Simulation summary

[DFT-PBEsol] Li2NiTiS4 (space group P2/m), -1% uniaxial strain along [001]: lattice parameter a = 5.949 Å, lattice parameter b = 3.379 Å, lattice constant c = 6.011 Å, D_calc = 3.421 g/cm3, average nearest-neighbor distance = 2.378 Å, smallest first-neighbour distance of lithium = 2.485 Å
[DFT-PBEsol] In2AlAs2Sb (space group Imm2): lattice parameter a = 4.303 Å, lattice parameter b = 4.335 Å, lattice constant c = 18.29 Å, D_calc = 5.141 g/cm3, average nearest-neighbor distance = 2.600 Å
[DFT-PBE] HfMoP2 (space group Imm2), -1.2% uniaxial strain along [100]: lattice parameter a = 3.226 Å, lattice parameter b = 3.442 Å, lattice constant c = 11.64 Å, D_calc = 8.648 g/cm3, average nearest-neighbor distance = 2.505 Å, smallest first-neighbour distance of hafnium = 2.591 Å
[DFT-r2SCAN] CdZn₆Se₃Te₄ (space group #160), (0001) in-plane biaxial strain of +1%: lattice parameter a = 4.270 Å, lattice constant c = 72.42 Å, D_calc = 5.453 g/cm3, average nearest-neighbor distance = 2.559 Å, smallest first-neighbour distance of tellurium = 2.628 Å, largest Te–ligand distance in the first coordination shell = 2.803 Å
[PBE+U] MgEu₄Tl (space group #69): lattice parameter a = 5.582 Å, lattice parameter b = 12.34 Å, lattice constant c = 26.54 Å
[DFT-PBE] LaGdO2S (space group P3m1): lattice parameter a = 3.971 Å, lattice constant c = 6.816 Å, D_calc = 6.425 g/cm3, average nearest-neighbor distance = 2.466 Å, smallest first-neighbour distance of lanthanum = 2.390 Å, largest La–ligand distance in the first coordination shell = 2.426 Å
[DFT-PBE] Sr2HfTiO6 (space group P4/m): lattice parameter a = 5.667 Å, lattice constant c = 4.086 Å, D_calc = 6.297 g/cm3, average nearest-neighbor distance = 2.132 Å, smallest first-neighbour distance of hafnium = 2.043 Å, largest Hf–ligand distance in the first coordination shell = 2.077 Å
[DFT-PBE] Na₂PtC₂ (space group #164): lattice parameter a = 4.564 Å, lattice constant c = 5.209 Å, D_calc = 4.685 g/cm3, average nearest-neighbor distance = 1.981 Å [measured: a = 4.503, c = 5.205 Å (powder)]
[PBE+U] VSbO₂F₂ (space group #15): lattice parameter a = 12.07 Å, lattice parameter b = 5.113 Å, lattice constant c = 5.620 Å, β (conventional cell) = 103.7 degrees
[DFT-PBEsol] BeCdNCl (space group #156): lattice parameter a = 3.589 Å, lattice constant c = 6.162 Å, D_calc = 4.128 g/cm3, average nearest-neighbor distance = 1.881 Å, smallest first-neighbour distance of cadmium = 2.156 Å, largest Cd–ligand distance in the first coordination shell = 2.156 Å
[DFT-PBE] MgZnSiGeO₆ (space group #146), (0001) in-plane biaxial strain of +3%: lattice parameter a = 5.057 Å, lattice constant c = 13.69 Å, D_calc = 4.705 g/cm3, average nearest-neighbor distance = 1.893 Å, smallest first-neighbour distance of germanium = 1.913 Å, largest Ge–ligand distance in the first coordination shell = 2.004 Å
[DFT-PBE] Fe4Co3Pt (space group Cmmm), -1% uniaxial strain along [010]: lattice parameter a = 5.890 Å, lattice parameter b = 11.49 Å, lattice constant c = 2.872 Å, D_calc = 10.17 g/cm3, average nearest-neighbor distance = 2.473 Å, smallest first-neighbour distance of cobalt = 2.445 Å
[PBE+D3(BJ)] WMo₃S₄Se₄ (space group #156), -1.5% [112̄0] uniaxial strain: lattice parameter a = 3.207 Å, lattice constant c = 24.91 Å, D_calc = 6.918 g/cm3, average nearest-neighbor distance = 2.448 Å, smallest first-neighbour distance of molybdenum = 2.396 Å, largest Mo–ligand distance in the first coordination shell = 2.527 Å
[DFT-PBEsol] GaAlP2 (space group Ima2): lattice parameter a = 7.715 Å, lattice parameter b = 7.715 Å, lattice constant c = 10.91 Å, D_calc = 3.245 g/cm3, average nearest-neighbor distance = 2.361 Å
[DFT-PBE] Ni₄GeSi (space group #59): lattice parameter a = 3.967 Å, lattice parameter b = 5.043 Å, lattice constant c = 6.893 Å, D_calc = 8.079 g/cm3, average nearest-neighbor distance = 2.358 Å
[r2SCAN+rVV10] SnMoS₂Se₂ (space group #156): lattice parameter a = 3.448 Å, lattice constant c = 25.16 Å, D_calc = 5.598 g/cm3, average nearest-neighbor distance = 2.559 Å, smallest first-neighbour distance of sulfur = 2.469 Å, largest S–ligand distance in the first coordination shell = 2.569 Å